Simulation summary

* cubic ordered Hf$_{0.25}$Ti$_{0.75}$N (space group Pm-3m): SevenNet-l3i5 (machine-learned potential) volume 10.2 Å3/atom
* orthorhombic W$_2$MoS$_3$O$_6$ (space group Cmmm): PET-OMAD-S (machine-learned potential) volume 18.2 Å3/atom
* monoclinic Cu$_5$Al (space group P2/m): MACE-MPA-0 (machine-learned potential) volume 12.4 Å3/atom
* ilmenite-type magnesium metagermanate: LDA volume 9.5 Å3/atom; vs experimental value: volume = 9.67 Å³/atom (diffraction)
* laffittite (AgHgAsS$_3$): optB88-vdW volume 23.0 Å3/atom; vs experimental value: volume = 21.86 Å³/atom (diffraction)
* TiSnGe4O12 (space group C2): r2SCAN volume 13.2 Å3/atom
* monoclinic gallium(III) oxide: PBE volume 11.0 Å3/atom; vs experimental value: volume = 10.44 Å³/atom (273 K, diffraction)
* orthorhombic Sb$_2$SeSI$_2$ (space group Pmc2$_1$): PBE+D3 volume 32.5 Å3/atom